Simulation summary

[CHGNet 0.3.0 (machine-learned potential)] rhombohedral Ni3Se2, under biaxial strain of -1.5% in the (0001) plane: atomic volume = 15.1 A^3/atom; vs measured: unstrained Ni3Se2 (R32): volume = 15.21 Å³/atom (diffraction)
[PET-OMat-S (machine-learned potential)] Zr3S4 [Cmmm], +3% biaxial strain in the (100) plane: atomic volume = 20.3 A^3/atom
[PET-OMat-S+D3(BJ) (machine-learned potential)] CdI2-type HfS2, under biaxial strain of +0.8% in the (0001) plane: atomic volume = 21.8 A^3/atom
[rev-vdW-DF2] WTaSe2Te2 [P-6m2, #187], -0.8% [1-100] uniaxial strain: atomic volume = 23.7 A^3/atom